Calculated properties

| Formula | Space group | System | Functional | Remark | Result | experiment |
|---|---|---|---|---|---|---|
| Hf5VNb2Co4 | I4/mmm | - | DFT (r2SCAN) | doubtful | mean atomic volume 16.7 Å³/atom | - |
| IrB2 (iridium diboride) | Pmmn, No. 59 | (100) face, 7.8 Å film | HSE03 | - | work function Φ 5.22 eV | - |
| GdZnAsO | P4/nmm, No. 129 | - | DFT (r2SCAN) | - | largest local magnetic moment (spin contribution) 6.916 Bohr magnetons | - |
| Hf2TiS4Se2 | C2/m, No. 12 | 2D sheet, 1 layer | HSE06+D3 | - | mean NN distance 2.502 Å; vertical distance between the top and bottom atoms 3.122 Å; unit-cell parameter a 3.594 Å; lattice parameter b 18.66 Å | - |
| Ti3In | - | (10-10) thin film, about 10 Å thick | DFT (LDA) | doubtful: the cells may differ in a second way, such as a distortion that only some of them made, so their differences needn't come from the stated change | electronic DOS in a window of about ±0.2 eV centered on the Fermi energy 1.456 states/eV per atom | - |
| Ti5MoCu2 | I4/mmm, No. 139 | - | PET-MAD-S 1.6 (machine-learned potential) | - | modulus of rigidity (Hill average) 42.92 GPa; polycrystalline Young's modulus (Hill) 115.5 GPa; C11 202.3 GPa; C12 88.52 GPa; C13 100.3 GPa; C33 146.4 GPa | - |
| YHo2Cs3Se6 | C2/m | - | DFT (PBEsol) | not the ground state; doubtful: the cells may be in different spin or electronic states, so their differences needn't come from the stated change | largest local magnetic moment (spin contribution) 3.787 Bohr magnetons; E_mix (ref. HoCsSe2 and YCsSe2, both R-3m) 0.985 meV/atom | - |
| ordered PdSe0.25S1.75 | P3m1, No. 156 | - | r2SCAN+D3(BJ) | - | mean atomic volume 17.7 Å³/atom | - |
| Ru2Ni3PtAl6 | P4/mmm, No. 123 | Ge-for-Al substitution (site 1 of 3), 4.17% Ge | r2SCAN-L | - | electronic DOS in a window of about ±0.4 eV centered on the Fermi energy 0.397 states/eV per atom | - |
| Y2ZrN3(10-10) surface | P-3m1, No. 164 | 11.6 Å film | DFT (LDA) | - | work function Φ 3.57 eV | - |
| Mg2PbS3 | P-3m1, No. 164 | - | HISS | - | calculated bandgap 2.07 eV | - |
| Cu2SiSeTe2(100) surface | Cmc21, No. 36 | 12.2 Å film | HLE17 | - | calculated bandgap 0.84 eV | - |
| ordered FeGa0.2Al0.8(110) surface | P4/mmm, No. 123 | 8.1 Å film | HISS | - | electronic DOS in a window of about ±0.2 eV centered on the Fermi energy 0.162 states/eV per atom; spin polarization near the Fermi level 13.20 %; largest local magnetic moment (spin contribution) 2.935 Bohr magnetons | - |
| Pd2NiAu | P4/mmm, No. 123 | - | optB86b-vdW | - | electronic DOS in a window of about ±0.2 eV centered on the Fermi energy 1.064 states/eV per atom; ⟨vF⟩ 2.857 10⁵ m/s; spin polarization near the Fermi level -67.37 %; largest local magnetic moment (spin contribution) 0.848 Bohr magnetons | - |
| Pt3Cu2Al3 | P4mm, No. 99 | neutral Al vacancy defect (next to 4 Al, 4 Cu and 4 Pt), 32-atom cell | DFT (r2SCAN) | - | electronic DOS in a window of about ±0.4 eV centered on the Fermi energy 0.365 states/eV per atom | - |
| FeIrO4 | I41md, No. 109 | Mn-for-Fe substitution, 1 in 4 | r2SCAN+rVV10 | - | electronic DOS in a window of about ±0.4 eV centered on the Fermi energy 0.413 states/eV per atom; spin polarization near the Fermi level 4.72 %; largest local magnetic moment (spin contribution) 3.895 Bohr magnetons | - |
| H3SBr | R3m, No. 160 | - | DD-r2SCANH | - | calculated bandgap 6.85 eV | - |
| chalcopyrite ZnSiP2 | I-42d | - | DFT (r2SCAN) | - | unit-cell parameter a 5.375 Å; lattice constant c 10.45 Å | a = 5.4, c = 10.44 Å |
| Mg2Zn4SSe5 | P3m1 | neutral Mg vacancy (site 1 of 2), 48-atom cell, from the pure elements | DFT (LDA) | doubtful: it includes the strain energy of another functional's geometry | defect formation energy 4.67 eV | - |
| SrLaSi4 | I-4m2 | (100) surface, 4.4 Å film | hybrid DFT (HSE06) | - | calculated bandgap 0.00 eV | - |
| Rb2Cu2ZrS4 | C2/m, No. 12 | - | DFT (PBEsol) | - | heat of formation -1.14 eV atom⁻¹ | - |
| Tl2LiMnH6 | P-3m1, No. 164 | - | DFT (LDA) | - | calculated bandgap 0.00 eV | - |
| Pb2CdSe2Te | P-3m1, No. 164 | neutral Cd on the Pb site, 24-atom cell, from the pure elements | hybrid DFT (HSE06) | doubtful: it includes the strain energy of another functional's geometry | defect formation energy 0.16 eV | - |
| Ti2Sn3SSe9 | Cm, No. 8 | - | rVV10 | - | heat of formation -0.59 eV atom⁻¹ | - |
| Cu3Ge (tricopper germanide) | Pm-3m, No. 221 | (311) face, 11.0 Å film | HISS | - | work function Φ 4.47 eV | Cu3Ge (ε1 (orthorhombic), Pmmn): work function 4.47 eV (film, epitaxial on c-plane sapphire, twinned, average over surface, KPFM) |
| ordered Ga0.5Al0.5Sb(110) surface | I-42d, No. 122 | 4.3 Å film | HISS+SOC | - | calculated bandgap 1.96 eV | - |
| V2AlF9 | P-3m1, No. 164 | - | DFT (r2SCAN) | - | largest local magnetic moment (spin contribution) 1.647 Bohr magnetons | - |
| TiNbWAl5 | P4/mmm, No. 123 | Re-for-W substitution, 1 in 4 | r2SCAN+rVV10 | - | electronic DOS in a window of about ±0.4 eV centered on the Fermi energy 0.550 states/eV per atom | - |
| ZrTi6VN4 | Amm2 | neutral N vacancy (next to 5 Ti and 1 V), 24-atom cell | AM05 | - | electronic DOS in a window of about ±0.4 eV centered on the Fermi energy 0.665 states/eV per atom | - |
| cubic zinc dioxide(110) surface | - | 8.6 Å film | hybrid DFT (HSE06) | - | calculated bandgap 3.15 eV | ZnO2 (Pa-3): band gap 4.6 eV (nanostructure, optical absorption) |
| Y3Pd2 | R-3, No. 148 | - | r2SCAN+D3(BJ)-ATM | - | electronic DOS in a window of about ±0.4 eV centered on the Fermi energy 0.943 states/eV per atom | - |
| Ba2SrAg | R3m, No. 160 | neutral Sr vacancy defect, 28-atom cell, from the pure elements | hybrid DFT (HSE06) | doubtful: it includes the strain energy of another functional's geometry | defect formation energy 0.69 eV | - |